Benchmark for C4H8ClN (P21/c)

Volume: measured: 10.87 Å³/atom (150 K, diffraction) | calculated: r2SCAN+rVV10 10.15 Å³/atom